Simulation summary

magnesium telluride MgTe (No. 139), Sb dopant on a Mg site, 12.5% Sb-doped, under +1.5% (001) epitaxial strain
functional: HSE06
remark: doubtful
total spin moment per cell: 0.455 μB
maximum site-projected spin moment: 0.077 μB

ScTaPd2Sn2 intermetallic (No. 160), (11-20) facet, 4.5 Å slab
functional: PBE
E_surf: 1.38 J m-2

NaCl-type TlBr, (001) facet, 6.8 Å slab
functional: optB88-vdW
ionisation energy: 5.62 eV

BiTeCl (P63mc), sheet, 4 layers
functional: PBE+D3
remark: doubtful
vacuum work function: 4.12 eV
expt.: BiTeCl (P63mc): work function 6.2 eV ((001) face, 300 K, secondary photoelectron cutoff)

Rb3Ge3Br2ClI6 (No. 8)
functional: PBEsol
conduction-band effective mass: 0.12 m_0

Si2CGe (No. 156), (11-20) facet, 5.2 Å slab
functional: PBEsol
E_surf: 0.68 J m-2

V2TaMoC4 (C2/m), (010) surface, 6.0 Å film
functional: r2SCAN
E_surf: 3.05 J m-2

zirconium selenide ZrSe2, free-standing 2D crystal
functional: HSE06
calculated E_gap: 1.05 eV

RhSb2Se8 (No. 2)
functional: PBE
remark: doubtful: the cell and its end members may not have kept one structure
mixing energy relative to Rh3Se8 and Sb3Se8 in the R-3 structure: 23.97 meV/atom

L12 PtAu3 (No. 221), (111) facet, 4.7 Å slab
functional: PBEsol
nearest-neighbor distance averaged over all atoms: 2.801 Å
distance between the top and bottom atomic planes of the slab: 2.498 Å
shortest nearest-neighbor distance: 2.801 Å

SiO2, (0001) thin film, around 13 angstroms thick, outermost oxygen swapped out for selenium
functional: LDA
ionisation energy: 6.57 eV

SnSi2CGe2 (No. 44), (100) facet, 5.8 Å slab
functional: PET-OMAD-S (machine-learned potential)
E_surf: 1.17 J m-2

wurtzite AlAs, (11-20) facet, 10.1 Å slab
functional: PBEsol
remark: doubtful: it includes the strain energy of another functional's geometry
E_surf: 0.72 J m-2

tin zinc oxide Sn2ZnO3 (No. 11)
functional: optB86b-vdW+U
conduction-band effective mass: 0.32 m_0

VCoSi (Pnma), (010) surface, 7.0 Å film
functional: LDA
remark: doubtful: it includes the strain energy of another functional's geometry
E_surf: 3.52 J m-2

SnPtS2Se2 (No. 156), P dopant on a Se site (site 1 of 2), 1 of 8 replaced
functional: RPBE
remark: doubtful: it includes the strain energy of another functional's geometry
ΔE_sub: 1.38 eV

MnTe (P63/mmc), As substituting for Te, 1 in 16
functional: PBEsol
D(E) averaged from about 0.4 eV below to about 0.4 eV above E_F: 0.945 states/eV per atom
spin polarization near the Fermi level: -37.11 %
total spin moment per cell: 49.58 μB
maximum site-projected spin moment: 3.382 μB

bcc Fe, (111) facet, 5.7 Å slab
functional: PBEsol
D(E) averaged from about 0.2 eV below to about 0.2 eV above E_F: 1.216 states/eV per atom
spin polarization near the Fermi level: -52.63 %
maximum site-projected spin moment: 2.896 μB

SnGe5Si2 (No. 156), neutral Sn monovacancy, 32-atom supercell, elemental reference states
functional: PET-MAD-S 1.6 (machine-learned potential)
E_form: 1.92 eV

In3P2As (No. 156), neutral As monovacancy, 24-atom host supercell
functional: r2SCAN
remark: doubtful: the moment doesn't fit the electron count, so bands are partly filled on this k-mesh
total spin moment per cell: 0.556 μB
maximum site-projected spin moment: 0.039 μB

AlB3N4 (No. 6), neutral N monovacancy (site 1 of 4), 32-atom host supercell
functional: HSE06@PBE
calculated widest gap in the density of states around E_F: 2.180 eV
calculated E_LUMO − E_HOMO: 1.106 eV
total spin moment per cell: 1 μB
maximum site-projected spin moment: 0.053 μB

Mo2WAl intermetallic (No. 44)
functional: EAM (force field)
volume: 16.2 Å³ per atom

In3Al3AsSb5 (No. 6), neutral Al monovacancy (next to 4 Sb), 24-atom supercell, elemental reference states
functional: WC
remark: doubtful: it includes the strain energy of another functional's geometry
E_form: 2.02 eV

tantalum tungsten molybdenum sulfide TaWMoS6 (No. 8)
functional: PBE+D3(BJ)
D(E) averaged from about 0.2 eV below to about 0.2 eV above E_F: 0.323 states/eV per atom

Co2Cu intermetallic (No. 12), (001) facet, 11.3 Å slab
functional: MEAM (force field)
E_surf: 1.65 J m-2

scandium aluminum nitride Sc2AlN3 (No. 71), Hg dopant on an Al site, in-plane biaxial strain of -1.5%, (001) orientation (pseudocubic {110}), 1-in-5 substitution
functional: optB88-vdW
remark: doubtful: a missing or small moment may come from starting with too little spin, or none
total spin moment per cell: 0.000 μB
maximum site-projected spin moment: 0.000 μB

Bi2Sb2Se3TeS2 (Cm)
functional: PBE+D3(BJ)
mixing energy relative to Bi2Sb2Se3Te3 and Bi2Sb2Se3S3 in the Cm structure: 34.27 meV/atom

W3Al intermetallic (No. 71)
functional: PET-MAD-S 1.6 (machine-learned potential)
volume: 15.6 Å³ per atom

gallium selenide GaSe, neutral Se-on-Ga antisite in a sheet, 64-atom host supercell
functional: LDA
remark: doubtful
EA: 5.37 eV

Cu4TiP2As2 (No. 123)
functional: r2SCAN
D(E) averaged from about 0.4 eV below to about 0.4 eV above E_F: 0.496 states/eV per atom

yttrium niobium oxide YNbO4 (No. 4), (100) facet, 5.2 Å slab
functional: PBE
EA: 3.99 eV

LaCI, neutral La monovacancy in a sheet, 24-atom host supercell
functional: PBEsol
geometric thickness (center to center of the outermost atoms): 7.421 Å
avg. 1NN radial relaxation around the defect (+ outward, − inward): 0.166 Å
maximum atomic displacement in the host lattice: 0.324 Å